SnMg₂Cs₄Si (space group Amm2) was studied in PET-OMat-S (machine-learned potential), where its volume equals 45.8 A^3/atom.
In the lab, ZrCr2 (Fd-3m) shows a volume of 15.65 Å³/atom (diffraction). Within PET-OMAD-S (machine-learned potential), C15 ZrCr2 (space group Fd-3m) is found to have a volume of 14.6 A^3/atom.
PbTi2SnO6 (space group Fm-3m) (at 4 GPa) was studied in r²SCAN, where its volume equals 11.9 A^3/atom.
Within PBEsol, CdRbSbCl₆ (space group P312) is found to have a volume of 32.3 A^3/atom.
When Co (Fm-3m) is measured, the volume is 11.13 Å³/atom (diffraction). fcc Co was studied in MACE-MPA-0 (machine-learned potential), where its volume equals 10.9 A^3/atom.
Within PET-OMat-S (machine-learned potential), Ga₆Sr₄O₁₂S (space group I-43m) is found to have a volume of 19.1 A^3/atom.
Ni5AgCu4Bi2 (space group Cm) was studied in r²SCAN, where its volume equals 13.7 A^3/atom.
GaIn₅NAs₅ (space group Cm) (under 6 GPa) was studied in PET-OMat-S (machine-learned potential), where its volume equals 23.7 A^3/atom.
SnMnSc (space group Pnma) was studied in PBEsol, where its volume equals 19.2 A^3/atom.
Within mBEEF, Ga₂Al₂S₅Se (space group C2) is found to have a volume of 18.2 A^3/atom.
In the lab, TeO2 (P41212) shows a volume of 14.70 Å³/atom (diffraction). Within PBEsol, alpha-TeO2 (space group P41212) is found to have a volume of 14.5 A^3/atom.
InB₄PSb₄ (space group I-4) was studied in r²SCAN, where its volume equals 19.1 A^3/atom.
Within MS1, TaNbRh6 (space group P4/mmm) is found to have a volume of 14.3 A^3/atom.
Within r²SCAN, Ni₅Ir (space group P-62m) (under 4 GPa) is found to have a volume of 11.1 A^3/atom.
Al₃In₂PAs₄ (space group Imm2) (+1% biaxial strain parallel to (001)) was studied in MACE-MPA-0+D3(BJ) (machine-learned potential), where its volume equals 24.5 A^3/atom.
Measurements on Al (Fm-3m) at ambient pressure find a volume of 16.60 Å³/atom (diffraction). Within MEAM (force field), Al (space group Im-3m) (under 10 GPa) is found to have a volume of 15.1 A^3/atom.
Within HSE06, ZnNiCo₂Sc₄ (space group R-3m) ([1-100] axis strained uniaxially by +4.5%) is found to have a volume of 16.3 A^3/atom.
Within HSE06, MgHgZn2TeSe3 (space group Cm) (-3% biaxial strain in the (001) plane) is found to have a volume of 26.1 A^3/atom.
Within HISS, Ni₂PdWGe₂ (space group P4mm) is found to have a volume of 13.3 A^3/atom.
CuBSi₄N₄ (space group P-43m) was studied in PBEsol, where its volume equals 24.7 A^3/atom.
Within r²SCAN, LaYFe2CGe2 (space group Cm) (+1% uniaxial strain along [100]) is found to have a volume of 17.3 A^3/atom.
Ba2LaAcO4I2 (space group Pm) (Amm2 order with 53% unlike pairs) was studied in r²SCAN, where its volume equals 26.7 A^3/atom.
Within MACE-MPA-0 (machine-learned potential), BiLuH₂O₂S₂ (space group Pm) is found to have a volume of 16.4 A^3/atom.
WNiSe₄ (space group P2/c) was studied in HSE06, where its volume equals 18.7 A^3/atom.
Sc₆Se₅ (space group C2/m) was studied in HSE06, where its volume equals 21.0 A^3/atom.
Experiment gives AlCu2Ti (Fm-3m) a volume of 13.66 Å³/atom (diffraction). AlCu₂Ti (space group Pm-3m) was studied in SevenNet-l3i5 (machine-learned potential), where its volume equals 13.9 A^3/atom.
Within r²SCAN+D3(BJ), PtSnTiSe₆ (space group P3m1) is found to have a volume of 23.2 A^3/atom.
ZnMgSrF₆ (space group P312) was studied in PET-MAD-S 1.6+D3(BJ) (machine-learned potential), where its volume equals 13.8 A^3/atom.
Hg₂MgS₃ (space group Cc) was studied in r²SCAN, where its volume equals 24.9 A^3/atom.
Within PBEsol, Cu2Sc2SiGeSe8 (space group C2) is found to have a volume of 25.0 A^3/atom.
Ag2SiSeTe2 (space group Cmc21) was studied in PBEsol, where its volume equals 27.4 A^3/atom.
CoMoNbTi (space group Imm2) was studied in PBEsol, where its volume equals 14.7 A^3/atom.